First-principles data

GLLB-SC gives trigonal ordered Cd0.5Zn0.5S (P3m1) (+3% uniaxial strain along [11-20]) a mean electron effective mass of 0.18 m_e. DFT-PBEsol gives LaB2C2 (P4/mbm) (+1.5% uniaxial strain along [110]) a volume of 11.4 Å³/atom. In experiments on unstrained LaB2C2 (P4/mbm), the volume is 11.55 Å³/atom (diffraction). DFT-PBEsol predicts that orthorhombic Cd3MgS2Se2 (Cmm2) (remark: without LO-TO splitting) has a highest zone-center phonon frequency of 325 cm-1. DFT-PBE gives orthorhombic ordered Sn0.125Si0.875 (Amm2) (at 1.5 GPa) (remark: doubtful: the gap is so narrow that the bands may be crossed or inverted) a computed smallest direct gap of 0.277 eV. DFT-PBE gives orthorhombic BaSrTi2O6 (BST50) (Pmm2) a volume of 12.9 Å³/atom. DFT-PBEsol gives monoclinic YSc2AlN4 (Cm) a volume of 11.4 Å³/atom. PET-OMAD-S (machine-learned potential) gives Ca2NCl (R-3m) a volume of 18.4 Å³/atom. PET-MAD-S 1.6 (machine-learned potential) predicts that cubic Ni2AgSn (Fm-3m) (+3% uniaxial strain along [111], other dimensions held) has an energy relative to the unstrained cell of 7.613 meV/atom and a uniaxial stress, positive in tension of 5.264 GPa. PBE+U predicts that orthorhombic Sr4Co2O7 (Cmce) has a net magnetic moment of 0.31 μB/atom. DFT (LDA) gives Hf6CN5 (P-3m1) (+1% uniaxial strain along [1-100], other dimensions held) a density of states within about 0.4 eV of the Fermi level of 0.279 states/eV per atom. PBE+U predicts that orthorhombic HfZrTiO6 (Imm2) has a computed band gap of 2.17 eV. MACE-MPA-0 (machine-learned potential) gives rhombohedral ordered Ta0.5Nb0.5C (R-3m) (+0.75% uniaxial strain along [0001]) a volume of 11.4 Å³/atom.